First-principles data

Calculations on RbBrCl2 (space group R-3m) (+2% biaxial strain in the (0001) plane) with HSE yield a calculated energy gap of 3.8 eV.
Calculations on Hf4MoCN4 (space group I4mm, tetragonal) with HSE yield a calculated energy gap of 0.0 eV.
Calculations on CrNi2In (space group Pm-3m, cubic) (in the CrNi2Al lattice) with r²SCAN yield a calculated energy gap of 0.0 eV.
With DD-r²SCANH, we obtain for N (space group Immm) (at 3 GPa) a calculated energy gap of 13.0 eV. Experimentally, N2 (Pa-3) has an optical gap of 8.5 eV (film, 6 K, VUV absorption).